r²SCAN gives AuGaZrO$_4$ (P2/c) a volume per atom of 12.9 Å³ per atom.
r²SCAN predicts that CaMgCoSnS₄ (#36) has a volume per atom of 20.9 Å³ per atom.
r²SCAN predicts that Si3O4N2H2 (I-42m) has a volume per atom of 14.9 Å³ per atom.
r²SCAN predicts that Sr$_4$CaFe$_5$O$_{15}$ (P4/m) has a volume per atom of 11.1 Å³ per atom.
r²SCAN+rVV10 predicts that Ru$_2$OBr$_2$Cl$_4$ (C2/m) has a volume per atom of 22.0 Å³ per atom.
r²SCAN gives BiNbO$_4$ (Cmc2$_1$) a volume per atom of 14.4 Å³ per atom. As measured, BiNbO4 (P-1) has a volume of 13.55 Å³/atom (diffraction).
r²SCAN+rVV10 predicts that Ga2SiS5 (P21/c) has a volume per atom of 21.7 Å³ per atom.
r²SCAN+rVV10 predicts that YBiCo₂Se₅ (C2) has a volume per atom of 24.0 Å³ per atom.
r²SCAN gives RbCeHgO$_3$ (Cm) a volume per atom of 19.7 Å³ per atom.
r²SCAN predicts that Ti$_7$B$_3$ (P6$_3$mc) has a volume per atom of 13.4 Å³ per atom.
r²SCAN+rVV10 gives InBi (P4$_2$/mnm) a volume per atom of 40.0 Å³ per atom. Experimentally, InBi (P4/nmm) has a volume of 29.88 Å³/atom (diffraction).
r²SCAN+rVV10 gives Mg$_2$SnPBr$_3$ (P-3m1) a volume per atom of 25.0 Å³ per atom.
r²SCAN predicts that NiPd$_8$In$_3$ (Fmmm) has a volume per atom of 15.7 Å³ per atom.
r²SCAN+rVV10 predicts that Pt$_2$ScInTe$_5$ (R-3m) has a volume per atom of 26.6 Å³ per atom.
r²SCAN+rVV10 gives Cu3CdSbS5 (P-4) a volume per atom of 20.2 Å³ per atom.
r²SCAN+U predicts that BaU2O6 (P4/mmm) has a volume per atom of 17.6 Å³ per atom.
HSE predicts that BiOsO4 (P-1) has a volume per atom of 14.8 Å³ per atom.
r²SCAN predicts that Sc$_3$AlCrN$_5$ (Cm) has a volume per atom of 10.6 Å³ per atom.
r²SCAN+rVV10 gives Rh$_2$Se$_3$ (Pbcn) (spin-paired calculation) a volume per atom of 18.1 Å³ per atom.
r²SCAN+rVV10 predicts that AgBi$_2$Te$_4$ (Cm) has a volume per atom of 31.5 Å³ per atom.
r²SCAN gives Mn$_4$As$_3$ (C2/m) a volume per atom of 17.1 Å³ per atom.
r²SCAN+rVV10 gives ZrSn$_2$O$_6$ (P2$_1$/c) a volume per atom of 11.9 Å³ per atom.
r²SCAN predicts that Fe$_2$Ni (I4/mmm) has a volume per atom of 11.4 Å³ per atom.
r²SCAN+rVV10 predicts that WZn$_3$As$_4$ (P-1) has a volume per atom of 19.2 Å³ per atom.
r²SCAN+rVV10 gives SnMoN (Pmc2$_1$) a volume per atom of 15.5 Å³ per atom.
HSE predicts that KBi$_2$ScTiOs$_2$O$_{12}$ (P1) has a volume per atom of 13.0 Å³ per atom.
r²SCAN predicts that SrNd$_2$Cu$_2$O$_6$ (I4/mmm) has a volume per atom of 12.9 Å³ per atom.
r²SCAN gives LaYCrO6 (Pc) a volume per atom of 14.0 Å³ per atom.
r²SCAN gives NbPtGe (Pnma) a volume per atom of 16.0 Å³ per atom.
r²SCAN gives Li$_6$Ni$_2$CuN$_3$ (C2/m) a volume per atom of 10.6 Å³ per atom.
r²SCAN predicts that ZrGaSi$_2$ (Imma) has a volume per atom of 17.5 Å³ per atom.
r²SCAN+rVV10 predicts that Sr$_2$HgIn (Fm-3m) has a volume per atom of 31.8 Å³ per atom.